DFT results

Q: What does PBEsol give for Ni3TeO6 (space group R3) (-3% biaxial strain in the (0001) plane)?
A: The maximum spin magnetic moment on a single atom is 1.431 Bohr magnetons, the E_strained − E_unstrained is 17.94 meV/atom and the mean in-plane stress (negative in compression) is -9.164 GPa.
Measurements on unstrained Ni3TeO6 (R3) find an ordered moment of 1.93 μB (for Ni, 1.5 K, neutron powder diffraction).

Task: estimate the WC result for trigonal AlPtCo (space group P3m1).
Answer: N(E) within ~0.2 eV of E_F 0.824 states/eV per atom, avg. Fermi velocity v_F 3.289 10⁵ m/s, electron spin polarization in an energy window around E_F -19.80 % and maximum spin magnetic moment on a single atom 0.552 Bohr magnetons

Q: What does CHGNet 0.3.0 (machine-learned potential) give for cubic perovskite ZrSrO3?
A: The atomic volume is 14.8 Å³/atom.
Experimentally, ZrSrO3 (Pnma) has a volume of 13.79 Å³/atom (diffraction).

Task: estimate the rVV10 result for tetragonal MgSnS2 (space group P4mm) (under 2 GPa pressure).
Answer: atomic volume 23.7 Å³/atom

Q: What does rigid-ion Morse (force field) give for tetragonal TiZrBa2O6 (space group P4/mmm)?
A: The atomic volume is 13.8 Å³/atom.

Task: estimate the r2SCAN result for tetragonal Ru2LuSi2 (space group I4/mmm).
Answer: N(E) within ~0.2 eV of E_F 0.460 states/eV per atom

Task: estimate the PBEsol result for orthorhombic NiRu3 (space group Pmmm) (+2% (001) biaxial strain, out-of-plane dimension fixed).
Answer: ⟨d_NN⟩ 2.555 Å, shortest Ni–neighbor distance in the first coordination shell 2.592 Å and d_max from Ni to its first coordination shell 2.694 Å

Task: estimate the r2SCAN result for B1 LaAs (-3% biaxial strain parallel to (001)).
Answer: E_strained − E_unstrained 33.09 meV/atom and mean in-plane stress (negative in compression) -6.380 GPa

Task: estimate the HSE06@PBE result for monoclinic GaAlB4N6 (space group Pm) (-3% (001) biaxial strain, out-of-plane dimension fixed).
Answer: calculated energy band gap 3.74 eV

Task: estimate the PET-OMat-S (machine-learned potential) result for tetragonal HfZrSr2O6 (space group I4/m) (+1.5% biaxial strain parallel to (110)).
Answer: E_strained − E_unstrained 6.702 meV/atom and mean in-plane stress (negative in compression) 4.960 GPa

Task: estimate the LDA result for trigonal AlGaSb2 (space group P3m1).
Answer: bulk modulus K 56 GPa

Task: estimate the PBEsol result for InAl3P2As2 (space group Pmm2) (+1.5% biaxial strain in the (010) plane) (remark: without LO-TO splitting).
Answer: highest Γ-point phonon frequency 418 cm-1

Task: estimate the PBE+D3 result for GaAl6As7 (space group R3m) (remark: doubtful: it includes the strain energy of another functional's geometry).
Answer: ΔH_f -0.46 eV per atom

Q: What does PBEsol give for monoclinic Ga4Sb3Bi (space group Pm)?
A: The lattice parameter a is 7.159 Å, the lattice constant b is 4.344 Å, the c is 7.530 Å, the D_calc is 6.050 g/cc and the ⟨d_NN⟩ is 2.656 Å.

Task: estimate the PBE result for TiVO4 (space group Cmmm) (remark: doubtful: differences from other cells or methods may come from unequal k-meshes, smearings or other settings).
Answer: electron spin polarization in an energy window around E_F 99.61 %

Q: What does PET-OMAD-S+D3(BJ) (machine-learned potential) give for BiSbTe3 (space group P2/m)?
A: The ΔH_f is -0.17 eV per atom.

Q: What does r2SCAN give for W2MoN3 (space group Amm2) (+3% biaxial strain in the (010) plane)?
A: The N(E) within ~0.2 eV of E_F is 0.568 states/eV per atom.

Task: estimate the r2SCAN result for cubic Ni (space group Fm-3m).
Answer: total magnetic moment per atom 0.74 μB/atom
In experiments on Ni (Fm-3m), the saturation moment per atom is 0.6 μB (bulk).

Task: estimate the MACE-MPA-0 (machine-learned potential) result for trigonal Hg2Cd4SeTe5 (space group P3m1) (-2.4% biaxial strain parallel to (0001)).
Answer: E_strained − E_unstrained 8.885 meV/atom and mean in-plane stress (negative in compression) -1.699 GPa

Task: estimate the LDA result for hexagonal BAs (space group P63/mmc) (+0.5% biaxial strain parallel to (0001)).
Answer: atomic volume 17.7 Å³/atom
When unstrained BAs (F-43m) is measured, the volume is 13.63 Å³/atom (diffraction).

Task: estimate the PBEsol result for monoclinic PtPd2Co (space group Cm).
Answer: N(E) within ~0.2 eV of E_F 1.138 states/eV per atom, avg. Fermi velocity v_F 2.899 10⁵ m/s, electron spin polarization in an energy window around E_F -53.65 % and maximum spin magnetic moment on a single atom 2.084 Bohr magnetons

Q: What does HSEsol give for an atomically thin sheet of SnHf2S6?
A: The calculated min. direct gap is 2.386 eV.

Q: What does LAK give for cubic AuK2PCl6 (space group Fm-3m) (remark: doubtful: it includes the strain energy of another functional's geometry)?
A: The ΔH_f is -1.18 eV per atom.

Task: estimate the PBE result for hexagonal ZnHgS2 (space group P63mc) (ε = +2.25% along [1-100], all other strain components zero) (remark: doubtful: the gap is so narrow that the bands may be inverted).
Answer: hole effective mass (harmonic mean over directions) 0.135 m₀